[DFT-LDA] Sn3NbS2Se6 (P3m1): calculated band gap = 0.00 eV
[r²SCAN] zinc-blende Si0.5Ge0.5 (F-43m), biaxially strained by +2.4% in the (110) plane: calculated minimum direct energy gap = 1.382 eV
[PET-OMAD-S (machine-learned potential)] ZrN (P63/mmc), biaxially strained by -1.6% in the (0001) plane: average volume per atom = 11.5 Å³ per atom [observed: unstrained ZrN (Fm-3m): volume 11.99 Å³/atom (diffraction)]
[PET-OMat-S (machine-learned potential)] Ga8N5P3 (P3m1): elastic stiffness coefficient c44 = 58.06 GPa, polycrystalline Poisson's ratio ν (Hill average) = 0.257, hardness (Vickers, empirical estimate) = 9.596 GPa, polycrystalline P-wave velocity = 6.206 km s⁻¹, transverse sound velocity vt of the polycrystalline aggregate = 3.550 km s⁻¹, Debye temperature ΘD from the average sound velocity = 477.9 K
[GGA-PBE] ScYAl2O6 (P4/mmm): average volume per atom = 10.0 Å³ per atom
[GGA-PBEsol] Ni4Pt4CoFe3 (Pmm2), -1% [100] uniaxial strain: net magnetic moment μ = 1.26 μ_B/atom
[DFT-LDA] Bi2FeAlO6 (Pmm2), -1% biaxial strain in the (001) plane (remark: not the ground state): net magnetic moment μ = 0.50 μ_B/atom
[GGA-PBEsol] Cu3Pt3Co (Imm2), biaxially strained by +0.75% in the (001) plane: density of states within about 0.2 eV of the Fermi energy = 1.183 states/eV per atom, spin polarization ratio near the Fermi energy = -41.34 %, max. atomic spin moment ms = 1.732 Bohr magnetons, E_strained − E_unstrained = 1.039 meV per atom, average in-plane normal stress (+ tensile, − compressive) = 1.912 GPa
[PET-OMAD-S (machine-learned potential)] wurtzite ZnSe (P63mc), biaxially strained by +2.4% in the (10-10) plane: average volume per atom = 23.0 Å³ per atom [observed: unstrained ZnSe (P63mc): volume 22.39 Å³/atom (diffraction)]
[DFT-LDA] FePt3 (P4/mmm), -0.8% [100] uniaxial strain: average volume per atom = 14.0 Å³ per atom [observed: unstrained FePt3 (Pm-3m): volume 14.42 Å³/atom (diffraction)]
[DFT-LDA] sinoite (Si2N2O), +2% strain along [100], no Poisson relaxation: mean nearest-neighbour (NN) spacing = 1.671 Å, shortest Si nearest-neighbour distance = 1.636 Å, longest Si bond length in the first coordination shell = 1.733 Å
[vdW-DF2] SiC (P63/mmc), 4 GPa: lowest optical phonon frequency at Γ (imaginary shown as negative) = 36.40 1/cm
[vdW-DF] Ti2Ta2NbCo5 (P4/mmm), +1.5% biaxial strain in the (110) plane: average volume per atom = 14.3 Å³ per atom
[AM05] YGaAlN3 (Cm) (remark: doubtful: it includes the strain energy of another functional's geometry): heat of formation = -1.10 eV per atom
[r²SCAN] MoVTaO8 (Cm): direction-averaged hole mass mh (harmonic mean) = 2.323 mₑ
[PBE+D3] Bi2S3, two-dimensional crystal, uniaxial ε = +6% along the shortest lattice translation: EA = 5.69 eV
[GGA-PBE] ZnNi2Re (Pmmm), constrained to the MnNi2Zn lattice: mean nearest-neighbour (NN) spacing = 2.520 Å, mean distance between the rhenium site and the 12 closest atoms = 2.608 Å
[GGA-PBEsol] rock-salt BiSc: density of states within about 0.2 eV of the Fermi energy = 0.200 states/eV per atom, average band velocity magnitude at EF = 6.071 10⁵ m/s
[AM05] NbFeBa2O6 (P4/mmm), biaxially strained by -2% in the (110) plane (remark: not the ground state): average volume per atom = 12.8 Å³ per atom
[PET-OMat-S (machine-learned potential)] WHfCSi (R3m): elastic stiffness coefficient c44 = 18.07 GPa, polycrystalline Poisson's ratio ν (Hill average) = 0.408, polycrystalline P-wave velocity = 4.510 km s⁻¹, transverse sound velocity vt of the polycrystalline aggregate = 1.775 km s⁻¹, Debye temperature ΘD from the average sound velocity = 246.5 K
[GGA-PBEsol] A-type Lu2O3: direction-averaged hole mass mh (harmonic mean) = 0.842 mₑ
[rev-vdW-DF2] SnGe7Se5Te3 (Pm): average volume per atom = 25.8 Å³ per atom
[PET-OMAD-S (machine-learned potential)] ordered Sn0.0625Si0.9375 (Amm2): average volume per atom = 20.8 Å³ per atom
[GGA-PBE] zinc-blende Sn0.5Ge0.5 (remark: without LO-TO splitting): maximum zone-center phonon frequency (no LO-TO splitting) = 218 1/cm